First-principles data

compound  space group  case  functional  remark  result  experiment
Zr3BC2  I4/mmm  at 16 GPa  PET-MAD-S 1.6 (machine-learned potential)  -  volume 12.6 Å³ per atom  -
hexagonal GdCl3  -  -  GGA-PBEsol  -  lattice constant a 7.319 Å; lattice constant c 4.045 Å; density 4.665 g/cm³; mean distance to the nearest neighbour 2.790 Å; shortest distance from Gd to its first shell of neighbours 2.790 Å; longest distance from Gd to its first shell of neighbours 2.897 Å  a = 7.36, c = 4.11 Å (hexagonal), density 4.52 g/cm³
hcp Sc  -  -  GGA-PBEsol  -  density of states within about 0.2 eV of the Fermi level 1.932 states/eV per atom; mean Fermi velocity 2.368 10⁵ m/s; Drude plasma energy (mean over directions) 3.943 eV; Drude plasma energy (in the basal plane) 3.229 eV; Drude plasma energy (along c) 5.078 eV; resistivity times mean free path, ρλ (mean over directions) 8.727 10⁻¹⁶ Ω m²  -
OII-HfO2  -  -2.25% biaxial strain in the (100) plane, other dimensions held  HSE06@PBE  -  calculated band gap 5.01 eV  unstrained HfO2 (phase not stated): band gap 5.55 eV
HfTaGe2Si2  C2  -  rSCAN  doubtful: it includes the strain energy of another functional's geometry  formation energy -0.36 eV per atom  -
SrEu3O4  Pm-3m  -  r²SCAN  -  magnetic moment 2.62 μB per atom  -
Ba2ZrPbO6  P4/mmm  -  GGA-PBEsol  -  formation energy -2.59 eV per atom  -
Janus PtSSe  P3m1  -  PBE+D3(BJ)  -  elastic constant C33 52.91 GPa; elastic constant C44 49.48 GPa  -
RuCoMnNi  Pmmm  -  GGA-PBE  -  mean Fermi velocity 2.610 10⁵ m/s; spin polarisation near the Fermi level 36.46 %; largest spin moment on one atom 2.431 μB  -
Ge3Si  P-6m2  +3% uniaxial strain along [0001], other dimensions held  DFT-LDA  -  energy relative to the unstrained cell 9.778 meV/atom; uniaxial stress, positive in tension 4.631 GPa  -
glaserite-type K3NaSe2O8  -  -  LAK  -  volume 15.5 Å³ per atom  volume 16.29 Å³/atom (diffraction)
Ge3Si5C4  Pm  -  rSCAN  -  density of states within about 0.4 eV of the Fermi level 0.160 states/eV per atom  -
GeSb2SeTe3  -  2D form, +2% uniaxial strain along a shortest lattice vector, other dimensions held  PBE0@PBE  -  calculated smallest direct gap 1.728 eV  -
MgZnO2  Cm  -  GGA-PBE  -  volume 12.3 Å³ per atom  -
NaGdO2  I41/amd  +3% biaxial strain in the (001) plane, other dimensions held  PET-OMat-S (machine-learned potential)  without LO-TO splitting  highest zone-center phonon 392 cm⁻¹  -
PtNiSi2  Pmc21  -3.6% uniaxial strain along [010], other dimensions held  PET-OMAD-S (machine-learned potential)  -  energy relative to the unstrained cell 15.07 meV/atom; uniaxial stress, positive in tension -10.49 GPa  -
Ga3AlAs4  P3m1  +1.2% uniaxial strain along [0001]  r²SCAN  -  mean transverse strain -0.183 %  -
Ba4PbSn5O15  P4/mmm  -  GGA-PBE  -  electron effective mass 0.17 electron masses  -
In3La3TlGa2  P-6  -  r²SCAN  -  density of states within about 0.2 eV of the Fermi level 0.537 states/eV per atom  -
Ta3Nb5N8  P3m1  -  PET-OMat-S (machine-learned potential)  -  volume 11.0 Å³ per atom  -
Mo  -  -  PW91  -  elastic constant C44 97.43 GPa; Poisson's ratio (Hill average) 0.306; longitudinal speed of sound in a polycrystal 6.419 km/s; transverse speed of sound in a polycrystal 3.393 km/s; elastic Debye temperature 449.6 K  C44 107 GPa (bcc (A2)), Poisson's ratio 0.293 (bcc), longitudinal speed of sound 6250 m/s (bcc), transverse speed of sound 3.489 km/s (bcc, polycrystal), Debye temperature 450 K (bcc)
NbSn3S8  -  sheet  GGA-PBE  -  density of states within about 0.2 eV of the Fermi level 0.359 states/eV per atom  -
BaPI  Cc  +1.6% biaxial strain in the (010) plane  GGA-PBE  -  lowest optical phonon at the zone centre (negative if imaginary) 26.67 cm⁻¹  -
TiSi3C4  P3m1  -  GGA-PBE  doubtful: it includes the strain energy of another functional's geometry  formation energy -0.19 eV per atom  -
CdBr2  -  2D form, on the lattice of CdCl2  HSE06@PBE  -  calculated band gap 4.34 eV  -
B1 InN  -  on the lattice of ScN  GGA-PBEsol  -  shear modulus (Hill average) 145.1 GPa; Young's modulus (Hill average) 374.9 GPa; elastic constant C11 508.8 GPa; elastic constant C12 196.3 GPa; elastic constant C44 138.0 GPa  -
Au2GaBSi2  P-6m2  on the lattice of Cu2GaBSi2  GGA-PBEsol  -  density of states within about 0.2 eV of the Fermi level 0.262 states/eV per atom  -
SrMg2N2  P4mm  -0.5% uniaxial strain along [100]  B3LYP  -  calculated band gap 2.66 eV  -
Sc2CoIrO6  C2/m  -  DFT-LDA  doubtful: it includes the strain energy of another functional's geometry  formation energy -2.39 eV per atom  -
Sr2TiPbO6  P4/mmm  -  revPBE  -  calculated smallest direct gap 0.811 eV  -
W2NbCN2  Pm  -  MACE-MPA-0 (machine-learned potential)  -  lowest optical phonon at the zone centre (negative if imaginary) 68.93 cm⁻¹  -
HfZrTi2O8  Pmm2  +1.2% uniaxial strain along [001]  GGA-PBEsol  without LO-TO splitting  highest zone-center phonon 687 cm⁻¹  -